Calculated properties

Within r2SCAN-L, PdNiCuSn in Pmmm (shear strain of +2.4% between the [001] and [010] directions) is found to have a N(E) within ~0.2 eV of EF of 0.447 states/eV per atom, an average band velocity magnitude at EF of 5.778 10⁵ m/s, an energy relative to the unstrained structure of 1.340 meV per atom and a τ_shear of 1.265 GPa.

yttrium disulfide in P4_2/mnm was studied in GGA-PBEsol, where its N(E) within ~0.2 eV of EF equals 1.214 states/eV per atom.

ZnY2Pd3 in P4/mmm (-1% biaxial strain in the (001) plane) was studied in GGA-PBEsol (remark: doubtful: the k-mesh, or the interpolation on it, may be too coarse), where its N(E) within ~0.2 eV of EF equals 0.503 states/eV per atom, its energy relative to the unstrained structure equals 2.296 meV per atom and its average in-plane normal stress (+ tensile, − compressive) equals -1.163 GPa.

Within r2SCAN+rVV10, Ru3Ir2Cu2 in R-3m is found to have a N(E) within ~0.2 eV of EF of 0.827 states/eV per atom.

Cu3Co4Ru in Cm (in the unit cell of Rh3Co4Ru) was studied in r²SCAN, where its N(E) within ~0.2 eV of EF equals 0.700 states/eV per atom, its spin polarization P close to the Fermi level equals -32.33 % and its maximum local spin moment equals 2.060 μ_B.

ordered Ba0.5Ca0.5Mn2Sb2 in Pm (in the unit cell of BaCaMn4Bi4) was studied in GGA-PBEsol, where its N(E) within ~0.2 eV of EF equals 0.654 states/eV per atom, its spin polarization P close to the Fermi level equals -13.85 % and its maximum local spin moment equals 3.658 μ_B.

Within vdW-DF, ordered Sc2Mg0.5Zn0.5Ga in P4/mmm is found to have a N(E) within ~0.2 eV of EF of 0.732 states/eV per atom.

Within WC, FeSi2 in Fm-3m (+1.5% biaxial strain in the (111) plane) is found to have a N(E) within ~0.2 eV of EF of 0.853 states/eV per atom and an average band velocity magnitude at EF of 4.066 10⁵ m/s.

Within TM, Ti5Al3 in Cmmm is found to have a N(E) within ~0.2 eV of EF of 0.858 states/eV per atom.

CoTiVO4 in Cm was studied in EV93, where its N(E) within ~0.2 eV of EF equals 0.386 states/eV per atom and its maximum local spin moment equals 2.351 μ_B.

Within rev-vdW-DF2, TaW2S4Se2 in P3m1 ((0001) in-plane biaxial strain of +2.25%) is found to have a N(E) within ~0.2 eV of EF of 0.293 states/eV per atom, an energy relative to the unstrained structure of 14.33 meV per atom and an average in-plane normal stress (+ tensile, − compressive) of 5.171 GPa.

CaNbS3 in Pm-3m was studied in r2SCAN+SOC, where its N(E) within ~0.2 eV of EF equals 0.275 states/eV per atom.

Al4N3P in Amm2 was studied in GGA-PBEsol, where its N(E) within ~0.2 eV of EF equals 0.077 states/eV per atom, its Voigt–Reuss–Hill shear modulus equals 76.01 GPa, its polycrystalline Young's modulus (Hill) equals 194.8 GPa, its Hill-averaged Poisson ratio equals 0.281, its empirical-model Hv equals 11.48 GPa and its speed of sound (longitudinal, polycrystalline) equals 9.167 km/s.

Co2FeNiS6 in R3 (uniaxial [0001] strain of +1.5%, laterally clamped) was studied in GGA-PBEsol, where its N(E) within ~0.2 eV of EF equals 0.447 states/eV per atom, its energy relative to the unstrained structure equals 1.623 meV per atom and its tension-positive uniaxial stress equals 2.791 GPa.

gamma′-trinickel aluminide in Pm-3m was studied in r²SCAN, where its N(E) within ~0.2 eV of EF equals 0.584 states/eV per atom, its average band velocity magnitude at EF equals 3.102 10⁵ m/s, its spin polarization P close to the Fermi level equals -63.89 %, its Voigt–Reuss–Hill shear modulus equals 99.81 GPa, its polycrystalline Young's modulus (Hill) equals 256.9 GPa and its elastic stiffness constant C11 equals 272.9 GPa. Experimentally, Ni3Al (Pm-3m) has a shear modulus of 77 GPa (γ', polycrystalline average), a Young's modulus of 203.1 GPa (polycrystal, 298 K) and a C11 of 223 GPa (single crystal, 300 K).

vanadium(IV) oxide in C2/m was studied in GGA-PBEsol, where its N(E) within ~0.2 eV of EF equals 0.419 states/eV per atom, its spin polarization P close to the Fermi level equals 94.62 %, its Voigt–Reuss–Hill shear modulus equals 69.75 GPa, its polycrystalline Young's modulus (Hill) equals 182.6 GPa, its maximum local spin moment equals 1.084 μ_B and its Hill-averaged Poisson ratio equals 0.309.

L12 TiPd3 was studied in rSCAN, where its N(E) within ~0.2 eV of EF equals 0.513 states/eV per atom and its average band velocity magnitude at EF equals 2.279 10⁵ m/s.

Within r²SCAN, TiNbN2 in P4/mmm (-1.6% biaxial strain in the (001) plane) is found to have a N(E) within ~0.2 eV of EF of 0.446 states/eV per atom, an average band velocity magnitude at EF of 7.952 10⁵ m/s and an average in-plane normal stress (+ tensile, − compressive) of -12.02 GPa.

Y4PdPtN4 in Cmmm was studied in HSE, where its N(E) within ~0.2 eV of EF equals 0.016 states/eV per atom.

Within SOGGA11, Mn5ZnGa4 in P4/mmm is found to have a N(E) within ~0.2 eV of EF of 0.560 states/eV per atom, a spin polarization P close to the Fermi level of -23.98 % and a maximum local spin moment of 2.409 μ_B.

Ta4VMn5 in P4/mmm ((001) in-plane biaxial strain of -1%) was studied in TM, where its N(E) within ~0.2 eV of EF equals 0.270 states/eV per atom.

Within LDA, SrIr2B2 in Fddd (+1.5% biaxial strain in the (001) plane) is found to have a N(E) within ~0.2 eV of EF of 0.195 states/eV per atom.

Within HISS, SrPtSn2Ge in I4mm is found to have a N(E) within ~0.2 eV of EF of 0.205 states/eV per atom, a Voigt–Reuss–Hill shear modulus of 39.08 GPa, a polycrystalline Young's modulus (Hill) of 100.6 GPa, an elastic stiffness constant C11 of 134.0 GPa, an elastic stiffness constant C12 of 38.07 GPa and an elastic stiffness constant C13 of 58.60 GPa.

Within LDA, Ir2Cu5 in R-3m (in the unit cell of Co2Cu5) is found to have a N(E) within ~0.2 eV of EF of 0.465 states/eV per atom.

Within r²SCAN, Hf2WSe3Te3 in P3m1 is found to have a N(E) within ~0.2 eV of EF of 0.222 states/eV per atom.

Within r²SCAN, Ag2CuIn in P3m1 (under 4 GPa) (remark: doubtful) is found to have a N(E) within ~0.2 eV of EF of 0.253 states/eV per atom.

Within r²SCAN, L12 PtNi3 in Pm-3m (+1.2% shear strain between [110] and [001]) (remark: doubtful: the cells may be in different spin or electronic states, so their differences needn't come from the stated change) is found to have a N(E) within ~0.2 eV of EF of 1.206 states/eV per atom, an average band velocity magnitude at EF of 2.970 10⁵ m/s, a spin polarization P close to the Fermi level of -74.18 %, an energy relative to the unstrained structure of 0.116 meV per atom and a τ_shear of 1.220 GPa.

Within HSE, CoAgCu2Al6 in P3m1 is found to have a N(E) within ~0.2 eV of EF of 0.149 states/eV per atom.

Zr4C2PO in R-3m was studied in LDA, where its N(E) within ~0.2 eV of EF equals 0.339 states/eV per atom.

Within GGA-PBEsol, fcc aluminium is found to have a N(E) within ~0.2 eV of EF of 0.392 states/eV per atom, an average band velocity magnitude at EF of 14.95 10⁵ m/s, a Voigt–Reuss–Hill shear modulus of 34.36 GPa, a polycrystalline Young's modulus (Hill) of 90.58 GPa, an elastic stiffness constant C11 of 121.6 GPa and an elastic stiffness constant C12 of 63.74 GPa. Measurements on Al (Fm-3m) find a shear modulus of 25.5 GPa (polycrystal, 293 K), a Young's modulus of 69 GPa (wire), a C11 of 106.43 GPa (single crystal, 300 K) and a C12 of 61.3 GPa (cubic, single crystal, 298 K).

Within LDA+SOC, vanadium(II) selenide in P6_3/mmc ((10-10) in-plane biaxial strain of +1.2%) (remark: not the ground state) is found to have a N(E) within ~0.2 eV of EF of 1.294 states/eV per atom, a maximum local spin moment of 2.109 μ_B and a maximum absolute m_orb over all atomic sites of 0.045 μ_B.

InYSe2 in C2/c (on the lattice of InBiSe2) was studied in GGA-PBEsol, where its N(E) within ~0.2 eV of EF equals 0.582 states/eV per atom.